{"compound": "CoTa4P", "space_group": "I422", "system": "Te_P, 1 out of 4", "method": "HISS", "density of electronic states g(E) within roughly 0.4 eV on either side of the Fermi level [states/eV per atom]": 0.301}
{"compound": "Pt5IrLa8", "space_group": "I-4", "method": "r2SCAN", "density of electronic states g(E) within roughly 0.4 eV on either side of the Fermi level [states/eV per atom]": 0.849}
{"compound": "L12 GaFe3", "space_group": "Pm-3m", "system": "Pb_Fe, 1 out of 24", "method": "PBEsol", "density of electronic states g(E) within roughly 0.4 eV on either side of the Fermi level [states/eV per atom]": 0.645, "spin polarization around the Fermi energy [%]": -42.50, "total spin moment per cell [Bohr magnetons]": 50.93, "largest single-site spin moment (m_max) [Bohr magnetons]": 2.373}
{"compound": "Pt2GeBi", "space_group": "Pbcm", "method": "v2-sregTM", "density of electronic states g(E) within roughly 0.4 eV on either side of the Fermi level [states/eV per atom]": 0.451}
{"compound": "double perovskite barium dysprosium niobate", "system": "Mo_Nb, 1 out of 4", "method": "PBEsol", "remark": "doubtful: the cells may be in different spin or electronic states, so their differences needn't come from the stated change", "density of electronic states g(E) within roughly 0.4 eV on either side of the Fermi level [states/eV per atom]": 0.529, "largest single-site spin moment (m_max) [Bohr magnetons]": 4.817}
{"compound": "SnNiPtSc", "space_group": "F-43m", "method": "PBEsol", "density of electronic states g(E) within roughly 0.4 eV on either side of the Fermi level [states/eV per atom]": 0.595}
{"compound": "TaIrSi", "space_group": "Pnma", "system": "bismuth substitutional on iridium, 1-in-8 replacement", "method": "HSEsol", "density of electronic states g(E) within roughly 0.4 eV on either side of the Fermi level [states/eV per atom]": 0.280}
{"compound": "ScYSe2", "space_group": "P-3m1", "method": "HSE06", "density of electronic states g(E) within roughly 0.4 eV on either side of the Fermi level [states/eV per atom]": 0.462}
{"compound": "NbTiSe", "space_group": "P4/nmm", "method": "r2SCAN+D3(BJ)-ATM", "density of electronic states g(E) within roughly 0.4 eV on either side of the Fermi level [states/eV per atom]": 0.586}
{"compound": "hcp nickel", "method": "LDA", "density of electronic states g(E) within roughly 0.4 eV on either side of the Fermi level [states/eV per atom]": 1.698, "spin polarization around the Fermi energy [%]": -64.88, "largest single-site spin moment (m_max) [Bohr magnetons]": 0.632, "expt.": "Ni (Fm-3m): ordered moment 0.6 μB (for Ni, reduced to saturation at 0 K)"}
{"compound": "AgRuScY", "space_group": "P4mm", "system": "B_i[0], 32 atoms per supercell", "method": "r2SCAN+D3(BJ)-ATM", "density of electronic states g(E) within roughly 0.4 eV on either side of the Fermi level [states/eV per atom]": 0.550}
{"compound": "Ni2Cu3La", "space_group": "P6/mmm", "method": "vdW-DF-C09", "density of electronic states g(E) within roughly 0.4 eV on either side of the Fermi level [states/eV per atom]": 0.445}
{"compound": "Fe2Co", "space_group": "I4/mmm", "system": "neutral Fe vacancy, 27-atom cell", "method": "PBEsol", "density of electronic states g(E) within roughly 0.4 eV on either side of the Fermi level [states/eV per atom]": 0.707, "spin polarization around the Fermi energy [%]": -23.53, "largest single-site spin moment (m_max) [Bohr magnetons]": 2.681}
{"compound": "BiGa2Sr5", "space_group": "Fmmm", "system": "Zn_Ga, 1 out of 8", "method": "HISS", "remark": "doubtful: the average over energy may be far from the value at the Fermi level itself, and can even change the other way", "density of electronic states g(E) within roughly 0.4 eV on either side of the Fermi level [states/eV per atom]": 0.665}
{"compound": "AgPt9Y2", "space_group": "P4/mmm", "system": "V_Pt[0] (site 4 of 4), 24 atoms per supercell", "method": "HISS", "density of electronic states g(E) within roughly 0.4 eV on either side of the Fermi level [states/eV per atom]": 0.558}
{"compound": "monoclinic V6C5", "space_group": "C2/m", "system": "neutral V vacancy (site 2 of 2), 33-atom cell", "method": "PBEsol", "density of electronic states g(E) within roughly 0.4 eV on either side of the Fermi level [states/eV per atom]": 0.426}
{"compound": "Rh2Cu2Zn3", "space_group": "R-3m", "system": "Ru substituting for Rh, 25% Ru", "method": "HSE06", "density of electronic states g(E) within roughly 0.4 eV on either side of the Fermi level [states/eV per atom]": 0.447}
{"compound": "Ag5Zr", "space_group": "P4/mmm", "system": "Mg_Ag (site 3 of 3), 1 out of 20", "method": "r2SCAN+rVV10", "density of electronic states g(E) within roughly 0.4 eV on either side of the Fermi level [states/eV per atom]": 0.482}
{"compound": "Fe3Ti2Ge2", "space_group": "R3m", "method": "PBEsol", "density of electronic states g(E) within roughly 0.4 eV on either side of the Fermi level [states/eV per atom]": 0.885, "spin polarization around the Fermi energy [%]": -46.69, "largest single-site spin moment (m_max) [Bohr magnetons]": 1.091}
{"compound": "V3Nb2HfN6", "space_group": "P3m1", "system": "Sb_Nb (site 2 of 2), 1 out of 8", "method": "r2SCAN", "density of electronic states g(E) within roughly 0.4 eV on either side of the Fermi level [states/eV per atom]": 0.380}
{"compound": "Mo8VTaSi6", "space_group": "C2", "system": "neutral vanadium-on-silicon antisite (next to 8 Mo and 2 Si), 32 atoms per supercell", "method": "vdW-DF-cx", "density of electronic states g(E) within roughly 0.4 eV on either side of the Fermi level [states/eV per atom]": 0.692}
{"compound": "CuAgHf2", "space_group": "P4mm", "system": "Zn_Ag, 1 out of 8", "method": "PBEsol", "density of electronic states g(E) within roughly 0.4 eV on either side of the Fermi level [states/eV per atom]": 0.506}
{"compound": "Y3LaCa4Te7S", "space_group": "P1", "system": "close dopant pair", "method": "rev-vdW-DF2", "density of electronic states g(E) within roughly 0.4 eV on either side of the Fermi level [states/eV per atom]": 0.409}
{"compound": "molybdenum diphosphide", "space_group": "Cmc21", "system": "Ta_Mo, 1 out of 12", "method": "r2SCAN+SOC", "density of electronic states g(E) within roughly 0.4 eV on either side of the Fermi level [states/eV per atom]": 0.192}